First-principles data

Crystal; Symmetry; Theory; Bandgap (r2SCAN, SOC not included) [eV]; observed
Tl2H2Se; C2/m; DFT (r2SCAN); 1.06; -
LiTlThCl6; P-31c; DFT (r2SCAN); 4.26; -
LiBaCoH₆; P312; DFT (r2SCAN); 1.87; -
K3Bi3TiS8; R-3m; DFT (r2SCAN); 1.41; -
Ag3ZrF7; Cm; DFT (r2SCAN); 2.11; -
Sr(NH₂)₂; I4₁/amd; DFT (r2SCAN); 2.79; -
BiInCl₄; C2/c; DFT (r2SCAN); 2.61; -
Na₅CuO₂Te; P4/mmm; DFT (r2SCAN); 1.89; -
TaC₂H₆SeCl₅; Cmc2₁; DFT (r2SCAN); 2.50; -
Bi₃O₄At; P4/mmm; DFT (r2SCAN); 0.93; -
PbBi₆PtI₁₂; R3̄; DFT (r2SCAN); 1.42; -
half-Heusler FeTiTe; -; DFT (r2SCAN); 1.28; -
Ag₃BO₃; R3̄c; DFT (r2SCAN); 1.19; -
Rb₂Se₂S; Cmc2₁; DFT (r2SCAN); 1.18; -
CsLiZrBr6; P-31c; DFT (r2SCAN); 3.34; -
KCaLaH₆; P6̄; DFT (r2SCAN); 3.51; -
3R-WS₂; -; DFT (r2SCAN); 1.18; optical gap = 2.07 eV (3R)
Li3Mg2PaSe6; C2/m; DFT (r2SCAN); 1.80; -
CdI2-type GeI2; P-3m1; DFT (r2SCAN); 2.22; band gap = 2.59 eV (optical measurement)
SrSn₄Se₆; P1; DFT (r2SCAN); 1.09; -
LiSiS₂; P2/m; DFT (r2SCAN); 2.33; -
AcSnF₇; P2₁; DFT (r2SCAN); 6.20; -
RbSrBr₃; R3̄; DFT (r2SCAN); 5.24; -
BaAg₂Br₄; I4̄2d; DFT (r2SCAN); 2.67; -
RbRa₂BiO₅; Immm; DFT (r2SCAN); 1.77; -
SnGe2As4; P-42m; DFT (r2SCAN); 0.26; -
C₁₆H₂₂N₈O; C2; DFT (r2SCAN); 3.38; -
KCdScCl₆; P3̄1c; DFT (r2SCAN); 4.22; -
Bi₂CdGeO₆; Pbcn; DFT (r2SCAN); 2.45; -
Cs₂TaSeBr₅; I4mm; DFT (r2SCAN); 1.88; -
Ca₄Al₆WO₁₆; I4̄; DFT (r2SCAN); 4.62; -
Ta₃SeBr₄Cl₃; P3m1; DFT (r2SCAN); 1.04; -